DFT results

| compound | space group | case | method | remark | result | measured |
|---|---|---|---|---|---|---|
| MgSiO3 | R32 | at 8 GPa | DFT-PBEsol | - | volume 8.4 Å3/atom | MgSiO3 (Pbca) at ambient pressure: volume = 10.39 Å³/atom (diffraction) |
| orthorhombic PtAuWV | Pmmm, #47 | at the lattice parameters of VWRhPt | DFT-PBEsol | - | mean density of states in a window of roughly ±0.2 eV centred on EF 0.961 states/eV per atom; average vF 3.301 10⁵ m/s; Drude ħω_p (rms average over x, y and z) 5.425 eV; direction-averaged ρλ 7.454 10⁻¹⁶ Ω m² | - |
| orthorhombic AlCuAu₂ | Cmmm, #65 | at the lattice parameters of Pd₂CuAl | DFT (r2SCAN) | - | mean nearest-neighbor separation 2.622 angstrom; average Au-site bond length (12 nearest neighbors) 2.698 angstrom | - |
| Y2SbTe | P4/mmm | - | TM | - | E_f -1.37 eV atom⁻¹ | - |
| tetragonal PdHfHg | P4/nmm, #129 | at the lattice parameters of MgHfPd | DFT (r2SCAN) | - | lowest zone-center optical phonon frequency (negative if imaginary) 55.96 cm^-1 | - |
| cubic antiperovskite PbSr₃O | - | under biaxial strain of +2% in the (110) plane, other dimensions fixed | vdW-DF2 | - | strain energy 6.747 meV atom⁻¹; average in-plane normal stress (+ tensile, − compressive) 1.823 GPa | - |
| tetragonal PbTi₂Zr₂Sb | I4mm, #107 | - | r2SCAN+SOC | - | E_f -0.51 eV atom⁻¹ | - |
| Li2BeSiTe4 | I-4 | at 6 GPa | hybrid DFT (HSE06) | - | calculated band gap 1.90 eV | - |
| orthorhombic CoGe₂ | Cmce, #64 | biaxially strained by -1.5% in the (100) plane | DFT (r2SCAN) | - | volume 13.9 Å3/atom | - |
| tetragonal ordered Hf₀.₂₅Zr₀.₅Ti₀.₂₅O₂ | I4̄2m, #121 | - | PBEsol+DMFT | - | long-time d-shell moment in the paramagnet (maximum over sites) 0.000 μB; largest instantaneous d-electron local moment 1.185 μB | - |
| CoMn3B2 | Fmm2 | - | DFT (r2SCAN) | - | lowest zone-center optical phonon frequency (negative if imaginary) -97.98 cm^-1 | - |
| ferroelectric TaLiO₃ | R3c, #161 | ε_[0001] = -1.5%, uniaxial | MS1 | - | strain energy 1.966 meV atom⁻¹; uniaxial stress (tension positive) -3.637 GPa | - |
| tetragonal Ni₈CrV | P4/m, #83 | - | DFT (LDA) | - | mean density of states in a window of roughly ±0.4 eV centred on EF 1.278 states/eV per atom; ΔH_mix relative to VNi₄ (I4/m) and CrNi₄ (I4/m) -1.213 meV atom⁻¹ | - |
| cubic HgMgLiSb | F4̄3m, #216 | at the lattice parameters of LiMgHgBi | hybrid DFT (HSE06) | - | calculated band gap 0.45 eV | - |
| rhombohedral ordered ZnSe₀.₅S₀.₅ | R3m, #160 | - | hybrid DFT (HSE06) | doubtful: the cell may not be fully relaxed | calculated band gap 0.69 eV | - |
| triclinic TaLa₂NaS₅O | P1, #1 | - | DFT-PBEsol | doubtful | static dielectric constant 24.6 | - |
| trigonal MgCa₂S₃ | P3̄m1, #164 | - | PET-MAD-S 1.6 (machine-learned potential) | - | E_f -2.21 eV atom⁻¹ | - |
| orthorhombic CaS₃ | Aea2, #41 | - | DFT-PBEsol | - | lowest zone-center optical phonon frequency (negative if imaginary) -55.24 cm^-1 | - |
| AgPN2 | I-42d | - | PET-OMAD-S (machine-learned potential) | - | E_f -0.16 eV atom⁻¹ | - |
| triclinic Bi₂Zn₃CaN₆ | P1, #1 | - | DFT (r2SCAN) | - | volume 14.8 Å3/atom | - |
| orthorhombic ordered Ba₀.₅Sr₀.₂₅Ca₀.₂₅ | Pmmm, #47 | - | DFT (r2SCAN) | - | mean density of states in a window of roughly ±0.2 eV centred on EF 1.232 states/eV per atom; average vF 2.801 10⁵ m/s; Drude ħω_p (rms average over x, y and z) 2.323 eV; direction-averaged ρλ 29.63 10⁻¹⁶ Ω m² | - |
| hexagonal KBrI₂ | P6₃/mmc, #194 | - | r2SCAN+D3(BJ) | - | E_f -1.04 eV atom⁻¹ | - |
| Cu2PtAl3 | Cmmm | - | DFT-PBEsol | - | E_f -0.45 eV atom⁻¹ | - |
| CuF3 | C2/m | -0.8% biaxial strain in the (001) plane | r2SCAN+D3(BJ) | - | largest single-site spin moment (m_max) 1.205 μB; strain energy 0.752 meV atom⁻¹; average in-plane normal stress (+ tensile, − compressive) -1.260 GPa | - |